crystal & space group & system & functional & remark & result & measured \\
\hline
LaYbH2O4 & Pm & - & TPSS & doubtful: the cell and its end members may not have kept one structure & energy of mixing ΔE_mix (reference states: YbHO2 and LaHO2, both in space group P21/m) 28.28 meV atom⁻¹ & - \\
PtAuAgZn & P4mm & Ni substituting for Pt, 1 in 8 & r2SCAN & - & substitution energy 0.83 eV & - \\
CdZnSi2As4 & I-4 & point defect Hg_Zn, 1 out of 8 & r²SCAN+D3(BJ) & - & substitution energy 0.88 eV & - \\
Mn12Ge2SnSi & Fm-3 & - & HSE06 & - & electronic density of states near the Fermi level (within about 0.4 eV) 0.402 states/eV per atom; spin polarization near EF -39.18 %; maximum atom-resolved spin moment 3.983 μB & - \\
AgCu3Zn4 & P4/mmm & Ga substituting for Cu (site 3 of 3), 1 in 12 & HSE06 & doubtful: it includes the strain energy of another functional's geometry & substitution energy 0.36 eV & - \\
stannite Cu2CdSiTe4 & I-42m & Ga substituting for Cd, 1 in 4 & r2SCAN & - & cell length a 6.184 Å; unit cell dimension c 11.69 Å; mean distance between the dopant and its 4 nearest neighbours 2.745 Å; volume change per atom -0.524 % & - \\
CdF2 & P42/mnm & (110) surface, 7.2 Å film & BEEF-vdW & - & calculated lowest direct bandgap 2.981 eV & bulk CdF2 (Fm-3m): smallest direct gap = 8.4 eV \\
LaLuO3 & P3m1 & - & SevenNet-0 (machine-learned potential) & - & mean atomic volume 14.8 Å^3/atom & - \\
Ti4GeC2Bi (11-20) surface & P-6m2 & 7.9 Å thick layer & vdW-DF2 & doubtful & electronic density of states near the Fermi level (within about 0.2 eV) 0.650 states/eV per atom & - \\
Ag12Zn3Al & P4/mmm & point defect Al_Ag× (site 5 of 5), 32-atom cell, μi = μi(pure element) & PBEsol & doubtful & formation enthalpy -0.21 eV & - \\
Sr2NiSi3 & P-62m & - & r2SCAN & - & mean atomic volume 22.0 Å^3/atom & - \\
Ca3Hf2TaN6 & C2/m & Zr substituting for Hf, 1 in 6 & HSE03 & - & electronic density of states near the Fermi level (within about 0.4 eV) 0.142 states/eV per atom & - \\